Formula	Case	experimental value	Theory	Computed E_g^dir [eV]
t-zirconium oxide	-	ZrO2 (tetragonal, P42/nmc): smallest direct gap 5.87 eV (film, nanostructure, 5 nm layers in Al2O3 nanolaminate, Al2O3 absorption subtracted, optical transmission and reflection)	RS-DDH	6.100
epsilon-indium(II) selenide	under 4 GPa pressure	InSe (P-6m2) at ambient pressure: band gap 1.31 eV (4 K, near-band-edge photoluminescence peak)	rev-vdW-DF2	0.389